First-principles data

TlTaO3 [Pm-3m] by r²SCANh → computed Eg (direct) 1.49 eV, computed band gap with SOC 1.34 eV, density 10.95 g/cm^3, energy above the convex hull of competing phases 106 meV atom⁻¹
Sr3Ge4O7Se4 [Cm] by DFT-r2SCAN → density 4.15 g/cm^3, E_coh 4.66 eV atom⁻¹
CaEu3Pt4 [Pmm2] by r²SCAN+U → divalent-to-trivalent valence transition energy 0.31 eV per ion, relative volume decrease for the 2+ → 3+ valence transition 6.3 %
Si2P2S [Cc] by HSEsol → computed bandgap energy 1.96 eV
CsPbF3 [R3c] by HSE06+D3 → computed Eg (direct) 4.79 eV, density 6.06 g/cm^3, energy above the convex hull of competing phases -18 meV atom⁻¹ [observed: CsPbF3 (Pm-3m): density = 6 g/cm³]
Fe2CuAl [F-43m] by DFT-r2SCAN → density 6.89 g/cm^3, energy above the convex hull of competing phases 73 meV atom⁻¹, E_coh 4.31 eV atom⁻¹, density of states at the Fermi level 0.47 per eV per atom
Ta6Ni16Si7 [Fm-3m] by DFT-r2SCAN → formation energy -0.63 eV atom⁻¹
PbVO3 [P4mm] by DFT-PBE → largest atomic magnetic moment 0.65 Bohr magnetons, magnetization 0.00 T, energy by which FM order is favored over the best competing order -17 meV per magnetic atom
RbKSe [F-43m] by G0W0 with the Bethe-Salpeter equation (from r²SCAN) (remark: estimated for the indirect exciton, with the direct one at 3.51 eV) → computed optical gap E_opt from G_0W_0 plus the Bethe-Salpeter equation 3.30 eV
GdPd2PtB [P4mm] by DFT-r2SCAN → volume 15.9 Å³/atom
CeNi4Sn [F-43m] by DFT-r2SCAN → net magnetization 0.14 μ_B/atom
Ta2TeSe3 [P3m1] by optB86b-vdW → formation energy -0.68 eV atom⁻¹
Zr5GeSb3 [P63/mcm], species: Ni, start: crystal by DFT-r2SCAN → reaction exothermicity with solid nickel 0.47 eV per Ni atom, mass of Ni taken up in step 1 relative to initial sample mass 17.9 %
KBe2Br2F3 [P321] by DFT-HSE06 → computed bandgap energy 6.27 eV
KSi3AsSe5 [Cm] by DFT-HSE06 → computed bandgap energy 2.33 eV
Tl3SbSe3 [R3m] by optB86b-vdW → formation energy -0.29 eV atom⁻¹
EuRhSn2 [Cmcm] by DFT-r2SCAN → incompressibility 69 GPa
K4Tl2O3 [C2/m] by DFT-r2SCAN → formation energy -1.10 eV atom⁻¹
Li2BeSe2 [P-4m2] by DFT-HSE06 → formation energy -1.03 eV atom⁻¹
ordered Hf0.5Zr0.5C [P4/mmm] by DFT-r2SCAN → formation energy -1.04 eV atom⁻¹
spinel silver molybdate by DFT-r2SCAN → formation energy -1.32 eV atom⁻¹ [observed: formation enthalpy = -1.245 eV per atom]
CsSrBrCl2 [Pnma] by DFT-PBE → volume 37.0 Å³/atom
Zr4Tc4Si7 [I4/mmm] by DFT-r2SCAN → density 6.67 g/cm^3, energy above the convex hull of competing phases 88 meV atom⁻¹, E_coh 6.11 eV atom⁻¹, density of states at the Fermi level 0.48 per eV per atom
Li2BeP4O12 [P-421c] by DFT-r2SCAN → volume 11.5 Å³/atom
boron thiophosphate [P-4n2] by r²SCANh → volume 20.1 Å³/atom [observed: BPS4 (I222): volume = 22.15 Å³/atom (diffraction)]
Cs2NaTlF6 [Fm-3m] by r²SCAN, from the elastic constants → longitudinal sound velocity vl (polycrystalline average) 3.49 km/s, vt (polycrystal) 1.95 km/s, Debye characteristic temperature from elastic data 245 K
WO(PO4) [Pna2_1] by r²SCAN+U → density 4.99 g/cm^3, energy above the convex hull of competing phases 6 meV atom⁻¹
MnCrSe2 [C2/m] by DFT-r2SCAN → formation energy -0.78 eV atom⁻¹
ordered Rb0.5K1.5O [P4/nmm] by DD-r²SCANH with spin-orbit coupling → computed bandgap energy 4.50 eV
NaTmF4 [Cmcm] by DFT-r2SCAN (remark: 4f moments left out) → net magnetization 0.00 μ_B/atom
fcc nickel by DFT-PBE → volume 10.9 Å³/atom [observed: volume = 10.94 Å³/atom (diffraction)]
Np2Ir3In [P6_3/mmc] by DFT-r2SCAN → volume 19.2 Å³/atom